Calculated properties

| Compound | Space group | Functional | Remark | Result | measured |
|---|---|---|---|---|---|
| NaSrCrH6 | #216 | HSE | - | calculated Eg^dir 5.02 eV | - |
| ordered KW1.5Mo1.5Te3 | #174 | r2SCAN+rVV10 | - | calculated band-gap energy 0.10 eV | - |
| KFeS2 | #122 | GGA-PBE | - | volumetric mass density 2.57 g/cm3; energy of cohesion 3.76 eV per atom | KFeS2 (C2/c): density = 2.563 g/cm³ |
| KAg2SbS4 | I-42m | r²SCAN | - | volumetric mass density 4.13 g/cm3; signed distance to the hull of all other phases (positive above) -1 meV/atom; energy of cohesion 3.11 eV per atom | - |
| Rb3Cu4Se8 | #83 | r²SCAN | - | volume per atom 29.8 Å³ per atom | - |
| ordered K0.2Li0.8Br | #9 | r²SCAN | - | formation energy -1.75 eV per atom | - |
| BiBr3 | P63/mmc | r2SCAN+D4 | - | volume per atom 39.6 Å³ per atom | BiBr3 (C2/m): volume = 36.37 Å³/atom (diffraction) |
| V2SiB2 | #194 | r²SCAN | - | volume per atom 10.1 Å³ per atom | - |
| Sc16Ge6Si7 | #81 | a learned potential, which relaxed it where DFT didn't | - | MLFF-relaxed volume 19.42 Å³ per atom; formation energy after relaxation with a machine-learned potential only -0.697 eV per atom; energy above the hull after geometry optimization with a machine-learning force field alone 157 meV/atom | - |
| KSb2Cl7 | Ima2 | r2SCAN+rVV10 | - | formation energy -1.32 eV per atom | - |
| Mn3Cd3As2Te3 | #44 | r2SCAN+rVV10 | - | volumetric mass density 5.58 g/cm3; signed distance to the hull of all other phases (positive above) 54 meV/atom; energy of cohesion 2.96 eV per atom | - |
| CaBe2N2 | #139 | r²SCAN | - | bulk modulus B0 154 GPa | - |
| Bi2O2Se | #164 | r²SCAN | - | electronic part of the relative permittivity at the r²SCAN level 10.66 | Bi2O2Se (I4/mmm): electronic permittivity = 13.3 (single crystal, in the basal plane, infrared reflectivity fit) |
| URuSb | #189 | r²SCAN | the crystal is unstable | exothermicity of the reaction with ice 3.33 eV per molecule | - |
| ZrCuAl | #74 | r²SCAN | - | volumetric mass density 6.19 g/cm3; signed distance to the hull of all other phases (positive above) 17 meV/atom; energy of cohesion 4.85 eV per atom; DOS at the Fermi level 0.51 per eV per atom | - |
| Rb2Pt2CrS4 | Fmmm | r2SCAN+rVV10 | - | volumetric mass density 5.54 g/cm3; signed distance to the hull of all other phases (positive above) 60 meV/atom; energy of cohesion 4.26 eV per atom | - |
| Sc3NbFe2Si4 | #8 | r²SCAN | - | volume per atom 15.8 Å³ per atom | - |
| NpFeB4 | Pbam | r²SCAN | - | calculated band-gap energy 0.00 eV | - |
| TiTe | #194 | r²SCAN | the magnetic order is undecided | max. atomic moment 1.33 Bohr magnetons; magnetic polarization J 0.00 T; absolute DOS spin polarization at EF 0.0 % | - |
| Y2Fe2Co15 | #166 | r²SCAN | - | total magnetic moment per atom 1.60 μB/atom | - |
| ε-Fe3N | - | GGA-PBE | - | max. atomic moment 1.94 Bohr magnetons; magnetic polarization J 1.77 T; absolute DOS spin polarization at EF 48 %; magnetic energy difference ΔE = E_other − EFM (lowest-energy other order) 43 meV per magnetic atom | ordered moment = 2 μB (powder, for Fe, SQUID magnetometry), saturation magnetisation = 1.407 T (ε, 298 K) |
| Na2CoO3 | #36 | r2SCAN+U | - | calculated Eg^dir 1.71 eV | - |
| ordered CuHf0.5Zr0.5Se2 | #156 | r²SCAN | - | volumetric mass density 7.14 g/cm3; energy of cohesion 4.64 eV per atom; DOS at the Fermi level 0.588 per eV per atom | - |
| K4CrP2Br2 | P2/m | r2SCAN+rVV10 | - | volumetric mass density 2.44 g/cm3; signed distance to the hull of all other phases (positive above) 79 meV/atom; energy of cohesion 3.03 eV per atom | - |
| MgCo4P | R3m | r²SCAN | - | volumetric mass density 6.86 g/cm3; signed distance to the hull of all other phases (positive above) 190 meV/atom; energy of cohesion 4.11 eV per atom; DOS at the Fermi level 0.57 per eV per atom | - |
| Y2CrTe4 | #10 | GGA-PBE | - | total magnetic moment per atom 0.57 μB/atom | - |
| CrNi | #123 | GGA-PBE | - | formation energy 0.01 eV per atom | - |
| rock-salt AgF | #225 | HSE06 with spin-orbit coupling | - | minimum direct gap minus fundamental gap from HSE06 with spin-orbit coupling 1.61 eV; SOC-induced band gap narrowing (HSE06) 0.05 eV | - |
| Ca2CoOsO6 | P21/c | r2SCAN+U | - | formation energy -2.19 eV per atom | - |
| BaNiMn2O6 | #12 | GGA-PBE | - | calculated Eg^dir 0.98 eV | - |
| NaY2I6 | #149 | r2SCAN+rVV10 | - | volumetric mass density 4.56 g/cm3; energy of cohesion 3.56 eV per atom | - |
| KLiSe | #129 | r²SCAN | - | energy required to release solid Se 4.18 eV per atom; relative mass loss Δm/m0 for the first Se removal step 31.6 % | - |